{"formula": "orthorhombic TiCuGe", "sg": "Cmcm, #63", "xc": "PET-MAD-S 1.6 (machine-learned potential)", "volume [Å³ per atom]": 14.5}
{"formula": "alpha-cristobalite germanium dioxide", "lab value": "GeO2 (P42/mnm): volume = 9.21 Å³/atom (diffraction)", "xc": "PBE", "volume [Å³ per atom]": 15.8}
{"formula": "orthorhombic Sn₃HfSi₂Ge₂O₁₆", "sg": "Pmm2, #25", "xc": "MACE-MPA-0 (machine-learned potential)", "volume [Å³ per atom]": 10.7}
{"formula": "Si2GeC", "sg": "P-4m2", "xc": "PBEsol", "volume [Å³ per atom]": 14.9}
{"formula": "orthorhombic Sc₂YN₃", "sg": "Immm, #71", "xc": "PBEsol", "volume [Å³ per atom]": 12.3}
{"formula": "triclinic ZnMgHg₂Cd₆Se₁₀", "sg": "P1, #1", "xc": "r2SCAN", "volume [Å³ per atom]": 28.0}
{"formula": "orthorhombic HfSi₄C₅", "sg": "Imm2, #44", "xc": "GFN1-xTB (tight binding)", "volume [Å³ per atom]": 12.2}
{"formula": "sulvanite copper tantalum sulfide", "xc": "PBE", "volume [Å³ per atom]": 21.4}
{"formula": "monoclinic SiGeN₂O", "sg": "P2₁, #4", "xc": "MACE-MPA-0+D3(BJ) (machine-learned potential)", "volume [Å³ per atom]": 12.9}
{"formula": "Ni", "sg": "Fm-3m", "lab value": "volume = 10.94 Å³/atom (diffraction)", "xc": "r2SCAN", "volume [Å³ per atom]": 10.5}
{"formula": "orthorhombic ordered Cd₀.₇₅Zn₀.₂₅Te", "sg": "Amm2, #38", "xc": "PET-OMAD-S+D3(BJ) (machine-learned potential)", "volume [Å³ per atom]": 31.4}
{"formula": "rhombohedral GaAlIn₂O₆", "sg": "R3, #146", "xc": "PBE", "volume [Å³ per atom]": 11.2}
{"formula": "rhombohedral InAgAsI", "sg": "R3m, #160", "xc": "LDA", "volume [Å³ per atom]": 29.6}
{"formula": "cubic ordered In₀.₇₅Ga₀.₂₅P", "sg": "P4̄3m, #215", "xc": "MACE-MPA-0 (machine-learned potential)", "volume [Å³ per atom]": 25.2}
{"formula": "InAl2As2Sb", "sg": "Imm2", "xc": "PET-OMat-S+D3(BJ) (machine-learned potential)", "volume [Å³ per atom]": 26.5}
{"formula": "monoclinic InAlMg₅", "sg": "C2/m, #12", "xc": "PBE", "volume [Å³ per atom]": 22.4}
{"formula": "tetragonal ordered ZnTe₀.₅Se₀.₅", "sg": "P4̄m2, #115", "xc": "Stillinger-Weber (force field)", "volume [Å³ per atom]": 25.6}
{"formula": "monoclinic TiHfN₂BrCl", "sg": "Pm, #6", "xc": "SevenNet-0+D3(BJ) (machine-learned potential)", "volume [Å³ per atom]": 18.6}
{"formula": "cubic PdSeS", "sg": "P2₁3, #198", "xc": "PET-OMAD-S (machine-learned potential)", "volume [Å³ per atom]": 18.1}
{"formula": "ilmenite-type lithium niobate", "sg": "R3̄, #148", "lab value": "volume = 11.26 Å³/atom (diffraction)", "xc": "PBE", "volume [Å³ per atom]": 11.5}
{"formula": "tetragonal FeMn", "sg": "P4/mmm, #123", "xc": "PBEsol", "remark": "doubtful", "volume [Å³ per atom]": 10.2}
{"formula": "RbBSe3", "sg": "P21/c", "lab value": "volume = 26.77 Å³/atom (diffraction)", "xc": "PBEsol", "volume [Å³ per atom]": 26.3}
{"formula": "orthorhombic ReWMoNbS₈", "sg": "Pmm2, #25", "xc": "rev-vdW-DF2", "volume [Å³ per atom]": 17.9}
{"formula": "monoclinic Nb₂BiTaLi₄O₁₂", "sg": "C2, #5", "xc": "PBEsol", "volume [Å³ per atom]": 12.5}
{"formula": "trirutile zinc antimonate", "lab value": "volume = 11.19 Å³/atom (diffraction)", "xc": "SevenNet-0 (machine-learned potential)", "volume [Å³ per atom]": 11.8}
{"formula": "orthorhombic tridymite (silica)", "sg": "C222₁, #20", "lab value": "volume = 15.08 Å³/atom (diffraction)", "xc": "Vashishta (force field)", "volume [Å³ per atom]": 14.4}
{"formula": "monoclinic ZnMg₃Ge₄O₁₂", "sg": "C2, #5", "xc": "rigid-ion Morse (force field)", "volume [Å³ per atom]": 11.4}
{"formula": "monoclinic Nb₂TaTi₃C₆", "sg": "P2/m, #10", "xc": "PET-OMAD-S (machine-learned potential)", "volume [Å³ per atom]": 10.5}
{"formula": "orthorhombic Al₂Mg", "sg": "Cmmm, #65", "xc": "PBE", "volume [Å³ per atom]": 18.3}
{"formula": "tetragonal ordered Na₀.₅Li₀.₅Cl", "sg": "P4/mmm, #123", "xc": "PET-OMat-S (machine-learned potential)", "volume [Å³ per atom]": 20.4}
{"formula": "tetragonal TiHfPb₂O₆", "sg": "P4mm, #99", "xc": "r2SCAN", "volume [Å³ per atom]": 13.4}
{"formula": "rhombohedral Co₃Ge₂SeS", "sg": "R3m, #160", "xc": "PET-OMat-S (machine-learned potential)", "volume [Å³ per atom]": 14.5}